Computed values

Mg6Se5S (space group C2/m) by HSE06 -> computed least direct gap 2.88 eV
La2IrO6 (space group P21/c) by HSE06 -> computed least direct gap 2.02 eV
hexagonal BaTiO3 (space group P63/mmc) by r2SCANh -> computed least direct gap 3.09 eV, computed band gap with spin-orbit coupling 3.09 eV, density 5.91 g/cm³, energy above competing phases 7 meV/atom; vs observed: density = 5.806 g/cm³ (hexagonal); BaTiO3 (perovskite, P4mm): band gap = 3.3 eV (approximate); BaTiO3 (tetragonal, P4mm): smallest direct gap = 3.13 eV (single crystal, 298 K, from k^2 extrapolation, optical absorption edge)
InGaN2 (space group I-42d) by HSE06 -> computed least direct gap 1.50 eV; vs observed: In0.5Ga0.5N (alloy, wurtzite, P63mc): band gap = 1.75 eV (film, 295 K, optical absorption)
SiSe2 (space group I-42d) by HSE06 -> computed least direct gap 3.51 eV
Cu4ZrTe4 (space group I-42m) by HSE06 -> computed least direct gap 2.22 eV
NaSbI4 (space group P2/c) by HSE06 -> computed least direct gap 2.71 eV
Nb3Sb2Te5 (space group I-43m) by HSE06 -> computed least direct gap 1.49 eV
Mg(ClO4)2 (space group P21/c) by r²SCAN -> computed least direct gap 6.58 eV
CdAl4As4S (space group Imm2) by HSE06 -> computed least direct gap 2.47 eV
Cs2PbO3 (space group Cmcm) by HSE06 -> computed least direct gap 2.90 eV
wurtz-kesterite Li2ZnSnS4 by HSE06 -> computed least direct gap 3.38 eV; vs observed: band gap = 2.87 eV (powder, diffuse reflectance)
Sr2ScGaO5 (space group Ima2) by HSE06 -> computed least direct gap 4.53 eV, density 4.82 g/cm³, energy above competing phases -26 meV/atom
P4Se3 (space group Pnma) by HSE06 -> computed least direct gap 2.44 eV
Ba4GeP4 (space group P-43n) by HSE06 -> computed least direct gap 1.68 eV, computed band gap with spin-orbit coupling 1.65 eV
CuAlGeTe4 (space group I-4) by HSE06 -> computed least direct gap 1.46 eV, computed band gap with spin-orbit coupling 0.71 eV, density 5.37 g/cm³, energy above competing phases 6 meV/atom
Ag2BeSiSe4 (space group I-4) by HSE06 -> computed least direct gap 2.47 eV, computed band gap with spin-orbit coupling 2.42 eV, density 5.27 g/cm³, energy above competing phases 10 meV/atom
rhombohedral K2Sn2O3 by HSE06 -> computed least direct gap 1.64 eV
BaSiN2 (space group Cmce) by HSE06 -> computed least direct gap 4.28 eV; vs observed: optical gap = 4.1 eV (roughly, at an unstated temperature)
PbSi3O8 (space group P3221) by HSE06 -> computed least direct gap 4.04 eV, density 4.02 g/cm³, energy above competing phases 114 meV/atom
Sr2La2O5 (space group Cmce) by HSE06 -> computed least direct gap 4.95 eV, density 6.20 g/cm³, energy above competing phases 84 meV/atom
Ga2TeSe2 (space group I41md) by HSE06 -> computed least direct gap 2.66 eV
VBO4 (space group I-4) by r2SCAN+rVV10 -> computed least direct gap 3.34 eV
CaTi2SnO6 (space group Pmm2) by HSE06 -> computed least direct gap 3.37 eV, density 4.37 g/cm³